Compound  Symmetry  Case  Method  Result  experimental value
TiVH4  R-3m  -  PBEsol  net magnetization 0.00 Bohr magnetons per atom  -
cubic antiperovskite Ca3SbN  -  -  derived from diffusion Monte Carlo on cohesion (with LDA's fixed nodes) and from the RPA on formation and cohesion (on r2SCAN's orbitals)  amount by which the random phase approximation underestimates the cohesive energy 0.16 eV atom⁻¹  -
delafossite YCuO2 (01-12) surface  R-3m, #166  -  r2SCAN  surface energy 0.81 J/m2  -
monoclinic cesium cobalt fluoride Cs3Co2F9 (1 1 -1) surface  C2/c, #15  -  r2SCAN  surface energy 0.15 J/m2  -
HgZn3Te4  Pmn21  (010) surface  r2SCAN  surface energy 0.21 J/m2  -
cubic intermetallic Y3Ni6In2  Im-3m, #229  -  r2SCAN  shear modulus 48 GPa; tensile modulus 123 GPa  -
rhombohedral iron cobalt silicide Fe6CoSi  R-3m, #166  -  r2SCAN  maximum atomic magnetic moment μ_max 2.84 μB; saturation magnetisation μ_0M_s 2.16 T; absolute spin polarisation at the Fermi level 20 %; energy of the lowest non-ferromagnetic order relative to the ferromagnetic state 157 meV per magnetic atom  -
rhombohedral intermetallic YFe2Al  R-3m, #166  -  r2SCAN  ρ 5.73 g cm⁻³; formation energy ΔE_cp relative to the most competing phases 46 meV atom⁻¹; E_coh 4.45 eV atom⁻¹; D(E_F) 0.61 per eV per atom  -
cubic intermetallic Mn7Co  Im-3m, #229  -  r2SCAN  incompressibility 89 GPa  -
orthorhombic intermetallic Ta5Mo6Fe  Immm, #71  -  r2SCAN  shear modulus 90 GPa; tensile modulus 239 GPa  -
Al4SnO7  Pmn21  -  r2SCAN  shear modulus 37 GPa; tensile modulus 91 GPa  -
triclinic tin vanadium oxide SnV3O8  P1, #1  -  spin-polarised G₀W₀@HSE06  separation between the conduction band edge and the lowest unoccupied d level in G₀W₀ starting from HSE06 0.00 eV  -
layered perovskite K2SrTa2O7  -  -  HSE06  calculated band gap 3.61 eV  optical gap 3.8 eV (roughly, at an unstated temperature, by diffuse reflectance, on a powder)
orthorhombic K2Cu(CO3)2  Fdd2, #43  -  r2SCAN+U  shear modulus 15 GPa; tensile modulus 40 GPa  -
orthorhombic barium cadmium oxide BaCd2O3  Pmmn, #59  -  r2SCAN+rVV10  net magnetization 0.00 Bohr magnetons per atom  -
tetragonal W2B (tungsten hemiboride)  I4/m, #87  -  linear response in r2SCAN  electron-phonon mass enhancement parameter λ at the r2SCAN level 0.69  -